First-principles data

formula, space group, theory, r2SCAN gap without the coupling [eV], experimental value
ZnPSeS2, No. 12, r2SCAN, 2.19, -
CsLiF2 (cesium lithium fluoride), No. 15, r2SCAN, 7.40, -
PdSeBr2, No. 2, r2SCAN, 1.10, -
C30H40N2O2S4, No. 2, r2SCAN, 1.16, -
MgIn2Se4 (magnesium indium selenide), No. 166, r2SCAN, 0.88, -
Ba3Ti2S7 (barium titanium sulfide), No. 65, r2SCAN, 0.14, -
SrCaH2Cl2, No. 99, r2SCAN, 4.32, -
ZrSn(PO4)2, No. 12, r2SCAN, 3.99, -
RbS2IO8, C2/m, r2SCAN, 3.16, -
Fr2PtH2, I4/mmm, r2SCAN, 1.62, -
In2Ge2O7, No. 227, r2SCAN, 2.07, In2Ge2O7 (C2/m): band gap = 4.43 eV
rutile GeO2, P42/mnm, r2SCAN, 2.51, "band gap = 4.68 eV (rutile, 10 K, optical absorption)"
RbAuSe (rubidium gold selenide), No. 51, r2SCAN, 1.48, -
LiAg2NbSe4 (lithium silver niobium selenide), No. 111, r2SCAN, 1.35, -
CsScP2SeS6, No. 5, r2SCAN, 2.21, -
RbLiY2O4 (rubidium lithium yttrium oxide), No. 63, r2SCAN, 4.15, -